DFT results

alpha-boron, -3% biaxial strain in the (0001) plane, other dimensions held | DFT (PBEsol) | calculated band gap: 0.8 eV; vs experiment: unstrained B (phase not stated): band gap = 1.55 eV (298 K)
L12 Ir$_3$Nb | PET-OMAD-S (machine-learned potential) | average volume per atom: 15 Å^3/atom; vs experiment: volume = 14.75 Å³/atom (diffraction)